crystal, space group, method, remark, result, experiment
Ba3Cl2Dy2O5, "I4/mmm, tetragonal", HSE06, 4f levels left out, theoretical E_g (direct) 5.03 eV, -
AgBa2InTe4, "I-42m, tetragonal", HSE06, -, theoretical E_g (direct) 1.90 eV, -
MgZnTe2, I-42d, HSE06, -, theoretical E_g (direct) 2.77 eV, -
Cs2SrTa2O7, I4/mmm, HSE06, -, theoretical E_g (direct) 4.18 eV, -
LuCuO2, R-3m, HSE06, -, theoretical E_g (direct) 4.09 eV, -
F7PaPb, "P2_1/m, monoclinic", r2SCAN, -, theoretical E_g (direct) 3.93 eV, -
Ca2Ga2Se2S3, P-3m1, HSE06, -, theoretical E_g (direct) 1.85 eV, -
Cl6LiRb2Tl, "Fm-3m, cubic", HSE06, -, theoretical E_g (direct) 2.93 eV, -
AsO3Tl, "Pbcm, orthorhombic", HSE06, -, theoretical E_g (direct) 3.78 eV, -
Ag2PbO2, C2/c, HSE06, -, theoretical E_g (direct) 2.51 eV, -
BrOTl, "Pmmn, orthorhombic", HSE06, -, theoretical E_g (direct) 1.76 eV, -
Hg2Br2ClF, Cm, HSE06, -, theoretical E_g (direct) 3.08 eV, -
BrLaN, "C2/m, monoclinic", HSE06, -, theoretical E_g (direct) 1.33 eV, -
SSeW, "P-3m1, trigonal", HSE06, -, theoretical E_g (direct) 2.10 eV, "SSeW (alloy, P63/mmc): optical gap = 1.77 eV (1 layer, micro-photoluminescence peak)"
MgZnSeS, P3m1, r2SCAN+rVV10, -, theoretical E_g (direct) 2.58 eV, -
Cu2MgS2, "P4_12_12, tetragonal", HSE06, -, theoretical E_g (direct) 3.18 eV, -
spinel In2MgS4, -, HSE06, -, theoretical E_g (direct) 2.75 eV, -
Cd2Cl6Hg, "C2/m, monoclinic", HSE06, -, theoretical E_g (direct) 4.11 eV, -
BaSSe, "Cc, monoclinic", HSE06, -, theoretical E_g (direct) 2.19 eV, -
BeRaSe2, "P2_1/c, monoclinic", HSE06, -, theoretical E_g (direct) 3.31 eV, -
BeCdSiTe4, "I-4, tetragonal", HSE06+D3, -, theoretical E_g (direct) 1.57 eV; density 5.60 g/cm^3, -
Ca2Cd2CuP3, "P6_3/mmc, hexagonal", HSE06, -, theoretical E_g (direct) 1.49 eV, -
CuLiSe2Sr, "Pnma, orthorhombic", HSE06, -, theoretical E_g (direct) 2.36 eV, -
O4SbY, "I4_1/a, tetragonal", HSE06, -, theoretical E_g (direct) 4.39 eV, -